First-principles data

Formula & Symmetry & System & observed & Method & Remark & Result \\
\hline
Cs2RbInF6 & #225 & under uniaxial strain of -3% in the [111] direction & - & GGA-PBEsol & - & electron effective mass 0.50 electron masses \\
Bi2Te3 & #166 & biaxially strained by +0.5% in the (0001) plane & unstrained Bi2Te3 (R-3m): volume = 33.87 Å³/atom (diffraction) & PBE+D3 & - & volume 35.0 Å³ per atom \\
Fe2SeTe & #99 & - & - & r2SCAN+rVV10 & - & magnetic moment 1.21 μB per atom \\
TiMo3N4 & P2/m & - & - & GGA-PBE & - & mean distance from the Ti site to its 6 nearest neighbours 2.149 Å \\
Pt4Ni2Ge3 & Amm2 & +1% uniaxial strain along [001], other dimensions held & - & GGA-PBEsol & - & mean distance to the nearest neighbour 2.455 Å; shortest distance from Ge to its first shell of neighbours 2.380 Å \\
NaLaZr2O6 & #123 & - & - & r2SCAN0 & - & calculated band gap 5.84 eV \\
HfSnO4 & #65 & - & - & SCAN & - & volume 12.2 Å³ per atom \\
MnRu2Si & #225 & in the MnFe2Si lattice & - & GGA-PBE & - & magnetic moment 0.70 μB per atom \\
NbVGa6 & C2/m & +2.25% shear strain between [100] and [010] & - & LDA & - & mean distance to the nearest neighbour 2.587 Å; shortest distance from Ga to its first shell of neighbours 2.555 Å; longest distance from Ga to its first shell of neighbours 2.879 Å \\
CdMnZnS3 & #44 & biaxially strained by +0.75% in the (001) plane & - & PBE+U & - & magnetic moment 0.00 μB per atom \\
CdZnO2 & #156 & +2% biaxial (0001) strain at constant perpendicular cell length & - & MACE-MPA-0+D3(BJ) (machine-learned potential) & - & lowest optical phonon at the zone centre (negative if imaginary) 69.76 cm⁻¹ \\
GaBNAs & #187 & under uniaxial strain of +1% in the [11-20] direction & - & PET-OMAD-S+D3(BJ) (machine-learned potential) & without LO-TO splitting & highest zone-center phonon 905 cm⁻¹ \\
Ca2NiWO6 & #225 & in the Sr2NiWO6 lattice & - & LDA+U & - & magnetic moment 0.20 μB per atom \\
PbSn4S5 & #139 & - & - & GGA-PBEsol & - & lowest optical phonon at the zone centre (negative if imaginary) 27.53 cm⁻¹ \\
alpha-Ga2O3 & - & under 6 GPa & Ga2O3 (corundum, R-3c) at ambient pressure: smallest direct gap = 5.32 eV & LAK & - & calculated smallest direct gap 4.402 eV \\
Mg2Zn3O5 & #44 & - & - & r²SCAN & - & electron effective mass 0.28 electron masses \\
Sn4GeS2Se8 & #156 & - & - & r²SCAN & - & electron effective mass 0.49 electron masses \\
1T-NiTe2 & - & biaxially strained by +2% in the (0001) plane & - & PBE+D3(BJ) & without LO-TO splitting & highest zone-center phonon 213 cm⁻¹ \\
CoSe & #194 & under uniaxial strain of -3.6% in the [0001] direction & - & r²SCAN & doubtful & mean Fermi velocity 3.014 10⁵ m/s \\
Tl2Al5 & #12 & - & - & PET-OMAD-S (machine-learned potential) & - & shear modulus (Hill average) 12.65 GPa; Young's modulus (Hill average) 34.82 GPa \\
dhcp Al & #194 & - & - & MEAM (force field) & without LO-TO splitting & highest zone-center phonon 307 cm⁻¹ \\
ZrNbSiGe & #25 & - & - & GGA-PBE & - & density of states within about 0.2 eV of the Fermi level 0.521 states/eV per atom \\
Al2AsSb & #25 & - & - & GGA-PBEsol & - & volume 20.3 Å³ per atom \\
HfZrGe2O8 & #82 & biaxially strained by -1.5% in the (001) plane & - & GGA-PBE & - & lattice constant a 4.826 Å; lattice constant c 10.79 Å; density 7.176 g/cm³; mean distance to the nearest neighbour 1.839 Å; shortest distance from Zr to its first shell of neighbours 2.123 Å; longest distance from Zr to its first shell of neighbours 2.303 Å \\
AlBN2 & #156 & - & - & HSE06@PBE & - & calculated band gap 5.52 eV \\
TiTaO4 & #115 & - & - & LAK & - & calculated band gap 0.00 eV \\
Fe5Co3Pt2 & #123 & - & - & MACE-MPA-0 (machine-learned potential) & - & shear modulus (Hill average) 83.67 GPa; Young's modulus (Hill average) 220.4 GPa; elastic constant C11 299.4 GPa; elastic constant C12 116.6 GPa; elastic constant C13 179.9 GPa; elastic constant C33 256.0 GPa \\
SnBiSbTe4 & - & sheet, ε_biax = +3% in plane & - & PBE0@PBE & - & calculated band gap 1.35 eV \\
AsF4I & #129 & - & - & PBE+D3(BJ) & - & formation energy -1.39 eV per atom \\
ScGaBN3 & #8 & - & - & GGA-PBEsol & - & density 4.577 g/cm³; mean distance to the nearest neighbour 1.731 Å; lattice constant a 10.16 Å; lattice constant b 3.021 Å; lattice constant c 4.366 Å; β of the conventional cell 114.9 ° \\
SnCdZn2O4 & #6 & - & - & optB88-vdW & - & formation energy -1.51 eV per atom \\
CrNbS4 & #187 & biaxially strained by -0.5% in the (0001) plane & - & rev-vdW-DF2 & doubtful & volume 17.7 Å³ per atom \\